DFT results

| Formula | Symmetry | Case | Theory | Remark | Result | experiment |
|---|---|---|---|---|---|---|
| Ta4MoC4 | I4/m | - | r²SCAN | - | a 6.940 Å; lattice parameter c 4.445 Å; calculated density 13.46 g/cm^3; average nearest-neighbor distance 2.136 Å; shortest interatomic distance 2.128 Å | - |
| Al<sub>3</sub>V<sub>4</sub> | I4/mmm | - | r²SCAN | - | a 3.130 Å; lattice parameter c 20.27 Å; calculated density 4.761 g/cm^3; average nearest-neighbor distance 2.571 Å; shortest interatomic distance 2.481 Å | - |
| CuGaNiPd | I-4m2 | Zn substituting for Ga (Zn<sub>Ga</sub>), site fraction 1/8 | r²SCAN | - | a 3.860 Å; lattice parameter c 6.742 Å; avg. dopant–NN distance (12 neighbors) 2.619 Å; volume change per atom -0.133 % | - |
| Al<sub>6</sub>CuLa<sub>2</sub>Si<sub>4</sub> | R-3m | - | r²SCAN | - | a 4.167 Å; lattice parameter c 52.70 Å | - |
| ZrCu2In | - | (110) film, about 9 Å thick | GGA-PBEsol | - | a 4.485 Å; lattice constant b 6.343 Å; average nearest-neighbor distance 2.704 Å; vertical distance between the top and bottom atoms 7.054 Å | - |
| MnRh<sub>2</sub>Zr | P4/mmm | - | r²SCAN | not the ground state | a 4.313 Å; lattice parameter c 3.395 Å | - |
| CdHg<sub>3</sub>Se<sub>3</sub>Te | R3m | - | r²SCAN | - | a 8.863 Å; lattice parameter c 10.88 Å | - |
| AuBa<sub>2</sub>Ca | P4mm | Zr substituting for Ba (Zr<sub>Ba</sub>) (9-fold site), site fraction 1/16 | r²SCAN | - | a 3.888 Å; lattice parameter c 10.68 Å; avg. dopant–NN distance (9 neighbors) 3.319 Å; volume change per atom -2.868 % | - |
| Ge<sub>2</sub>SnZr<sub>5</sub> | Fmmm | Al substituting for Sn (Al<sub>Sn</sub>), site fraction 1/4 | r²SCAN | - | a 10.19 Å; lattice constant b 10.19 Å; lattice parameter c 12.73 Å; avg. dopant–NN distance (10 neighbors) 3.004 Å; volume change per atom -0.565 % | - |
| Zr3V3C | Fd-3m | B substituting for C, 1 in 4 | r²SCAN | - | a 12.26 Å; avg. dopant–NN distance (6 neighbors) 2.387 Å; volume change per atom 1.012 % | - |
| Ag<sub>2</sub>AsBaBi | P4/nmm | - | GGA-PBEsol | - | a 4.683 Å; lattice parameter c 11.51 Å; calculated density 8.378 g/cm^3; average nearest-neighbor distance 2.844 Å; shortest interatomic distance 2.538 Å | - |
| Ge<sub>3</sub>Si<sub>11</sub> | Cm | Mg substituting for Si (Mg<sub>Si</sub>) (site 4 of 11), 3.03% Mg substitution | r²SCAN | - | a 16.95 Å; lattice constant b 3.897 Å; lattice parameter c 9.546 Å; avg. dopant–NN distance (4 neighbors) 2.553 Å; volume change per atom 1.328 % | - |
| HgO<sub>3</sub>V | P-1 | - | r2SCAN+D3(BJ) | - | a 3.568 Å; lattice constant b 4.715 Å; lattice parameter c 8.618 Å; calculated density 7.000 g/cm^3; average nearest-neighbor distance 1.783 Å; average spacing between adjacent layers 4.049 Å | a = 3.592, b = 4.752, c = 8.588 Å (single crystal, single-crystal X-ray diffraction, on the paper's own axes) |
| SnTi<sub>3</sub> | Pm-3m | - | r²SCAN | - | a 4.155 Å | - |
| In<sub>4</sub>P<sub>3</sub>Sb | Amm2 | As substituting for Sb (As<sub>Sb</sub>), site fraction 1/4 | r²SCAN | - | a 4.271 Å; lattice constant b 17.07 Å; lattice parameter c 12.07 Å; avg. dopant–NN distance (4 neighbors) 2.633 Å; volume change per atom -1.338 % | - |
| AlGa<sub>2</sub>In<sub>2</sub>N<sub>5</sub> | Cm | As substituting for N (As<sub>N</sub>) (next to 2 Ga and 2 In), site fraction 1/25 | HSE | - | a 11.04 Å; lattice constant b 3.313 Å; lattice parameter c 8.168 Å; avg. dopant–NN distance (4 neighbors) 2.360 Å; volume change per atom 2.743 % | - |